formula, space group, case, functional, remark, result, experiment
ZrAuGa, P-6m2, -, DFT-HSE06, -, electronic density of states near the Fermi level (within about 0.4 eV) 0.240 states/eV per atom, -
Sc3Zn, I4/mmm, -, DFT-PBEsol, -, lowest zone-center optical phonon frequency (negative if imaginary) 74.69 cm^-1, -
Heusler TiCu2Al, -, "+3% uniaxial strain along [110], other dimensions held", SCAN, -, electronic density of states near the Fermi level (within about 0.2 eV) 0.412 states/eV per atom; average vF 5.196 10⁵ m/s, -
HfNb2C2N, P3m1, -, PET-OMat-S (machine-learned potential), -, ΔEf -0.93 eV/atom, -
K2PtAs2, Cmcm, -, DFT-HSE06, -, atomic volume 28.8 A^3/atom, -
KVTe3, C2221, -, DFT-PBEsol, -, atomic volume 29.4 A^3/atom, -
FePdPt2, P4/mmm, -0.75% uniaxial strain along [110], DFT-PBEsol, doubtful, average vF 2.803 10⁵ m/s; spin polarisation near the Fermi level -45.78 %, -
Mg2GeS4, Fd-3m, -, rSCAN, -, computed band-gap energy 0.66 eV, -
Cu2HgSiSeTe3, Cm, -3.6% uniaxial strain along [100], DFT-PBEsol, -, atomic volume 25.6 A^3/atom, -
KNa2Cu3P2, R-3m, -, DFT-r2SCAN, -, lowest zone-center optical phonon frequency (negative if imaginary) 106.4 cm^-1, -
Cs2GeP2, Ibam, -, DFT-r2SCAN, -, computed lowest direct bandgap 1.923 eV, -
TaBS, R-3m, -, DFT (LDA), -, atomic volume 13.4 A^3/atom, -
PtCuAl2, Fm-3m, -, PET-OMAD-S (machine-learned potential), -, compression modulus 152 GPa, -
Br3F, Cmc21, at 6 GPa, HSE06+BSE, -, binding energy of the first direct exciton 0.788 eV, -
Ca2Ni3As, R-3m, -, WC, -, electronic density of states near the Fermi level (within about 0.2 eV) 0.565 states/eV per atom, -
Sr5ZnO6, C2/m, -, DFT-r2SCAN, -, ΔEf -2.64 eV/atom, -
corundum-type Ga2O3, -, "+4.5% uniaxial strain along [1-100], other dimensions held", DFT-PBEsol, without LO-TO splitting, ω_max(Γ) 637 cm^-1, "Ga2O3 (corundum, R-3c): highest zone-centre phonon 686.7 cm⁻¹ (film, Raman scattering)"
Y3Au2Ag, P4/mmm, -, WC, -, electronic density of states near the Fermi level (within about 0.2 eV) 0.593 states/eV per atom, -
CaY2Pt2Au, I4mm, -, DFT (LDA), -, computed band-gap energy 0.00 eV, -
BaMg2InGa, I4mm, -, PET-MAD-S 1.6 (machine-learned potential), -, "C44 30.63 GPa; VRH Poisson's ratio 0.248; speed of sound (longitudinal, polycrystalline) 3.802 km/s; polycrystalline transverse sound velocity 2.200 km/s; elastic Debye temperature θD 239.9 K", -
Zr2CO, P4mm, -, vdW-DF-cx, doubtful: it includes the strain energy of another functional's geometry, ΔEf -1.87 eV/atom, -
SrMg2PAs, P3m1, -, DFT-HSE06, -, computed band-gap energy 2.00 eV, -
rutile SnO2, P42/mnm, -1% biaxial strain in the (110) plane, DFT-PBEsol, without LO-TO splitting, ω_max(Γ) 754 cm^-1, "unstrained SnO2 (rutile (cassiterite), P42/mnm): highest zone-centre phonon 773 cm⁻¹ (Raman)"
Ta2WTi3, Amm2, -, PET-MAD-S 1.6 (machine-learned potential), -, ΔEf 0.02 eV/atom, -